{"formula": "HfTi₂Te₆", "sg": "No. 162", "case": "-3% equibiaxial strain in (0001)", "xc": "r2SCAN+D3(BJ)", "remark": "without LO-TO splitting", "maximum zone-center phonon frequency (no LO-TO splitting) [cm⁻¹]": 259}
{"formula": "Ag₂InAlS₂Se₂", "sg": "No. 1", "xc": "DFT (r2SCAN)", "remark": "without LO-TO splitting", "maximum zone-center phonon frequency (no LO-TO splitting) [cm⁻¹]": 422}
{"formula": "RbK₃Na₄S₄", "sg": "No. 107", "case": "+3.6% shear deformation between [100] and [001]", "xc": "DFT (r2SCAN)", "calculated smallest valence-to-conduction band gap at the same k-point [eV]": 3.096}
{"formula": "B1 PbSe", "case": "-0.5% equibiaxial strain in (110)", "expt.": "unstrained PbSe (Fm-3m): band gap = 0.27 eV (powder, diffuse reflectance)", "xc": "hybrid DFT (HSE06)", "calculated Eg [eV]": 0.64}
{"formula": "FeAg₂Cu", "sg": "No. 123", "xc": "DFT (PBEsol)", "magnetic moment [Bohr magnetons per atom]": 0.70}
{"formula": "TlSb₂O₄Br", "sg": "No. 123", "xc": "HSE06+BSE", "median of the energy distribution of optical transitions [eV]": 5.212}
{"formula": "Sc3CoAl3Ge2", "sg": "P-62m", "xc": "hybrid DFT (HSE06)", "DOS near EF (about ±0.2 eV) [states/eV per atom]": 0.224}
{"formula": "Cd₆Si₂N", "sg": "No. 225", "xc": "PET-OMAD-S (machine-learned potential)", "polycrystalline P-wave velocity [km s⁻¹]": 3.623, "polycrystalline shear wave velocity [km s⁻¹]": 1.394, "Debye temperature from elastic wave velocities [K]": 177.3}
{"formula": "In₂Ga₃P₃As₂", "sg": "No. 160", "xc": "DFT (PBEsol)", "ΔEf [eV/atom]": -0.26}
{"formula": "CdHfZn", "sg": "No. 107", "xc": "hybrid DFT (HSE06)", "lowest Γ-point phonon frequency excluding acoustic modes (imaginary reported as negative) [cm⁻¹]": 92.89}
{"formula": "Be₃ZnSeTe₃", "sg": "No. 6", "case": "-2% equibiaxial strain in (100)", "xc": "GFN1-xTB (tight binding)", "average volume per atom [Å3/atom]": 21.5}
{"formula": "MgScAg4", "sg": "F-43m", "xc": "DFT-LDA", "remark": "doubtful: it includes the strain energy of another functional's geometry", "ΔEf [eV/atom]": -0.14}